Calculations on vacancy-ordered double perovskite Rb₂MoCl₆ with PET-OMat-S (machine-learned potential) yield a lowest optical phonon at the zone centre (negative if imaginary) of 21.44 cm⁻¹.

When Si3N4 (Fd-3m) is measured, the band gap is 4.85 eV (powder, soft X-ray emission and absorption). With WC, we obtain for beta-Si₃N₄ (P6₃/m, hexagonal) (relaxed from P63) a calculated smallest direct gap of 4.359 eV.